With PBEsol, we obtain for Mo$_5$CrTa$_6$ in Immm, No. 71 (under biaxial strain of +3% in the (010) plane) a DOS within ~0.4 eV of E$_F$ of 0.818 states/eV per atom, an elastic strain energy of 36.42 meV atom⁻¹ and an average in-plane stress (tensile positive) of 11.64 GPa.

Experimentally, AlCuO2 (rhombohedral, R-3m) has a density of 5.104 g/cm³ (X-ray). With PBEsol, we obtain for AlCuO$_2$ in C2, No. 5 a ρ$_{calc}$ of 4.665 g/cm3, a mean distance to the closest neighbouring atom of 1.836 Å, an a of 6.386 Å, a b-axis length of 8.545 Å, a cell length c of 4.364 Å and a ∠(a, c) of the conventional cell of 132.9 °.

With LDA, we obtain for Zr$_3$Mg$_5$ in I4/mmm, No. 139 (under biaxial strain of -1.5% in the (001) plane) a DOS within ~0.2 eV of E$_F$ of 0.998 states/eV per atom.

As measured, SnBa3O (Pm-3m) at ambient pressure has a volume of 32.34 Å³/atom (diffraction). Calculations on cubic antiperovskite SnBa$_3$O (at 4 GPa) with PBEsol yield a volume per atom of 28.8 Å³/atom.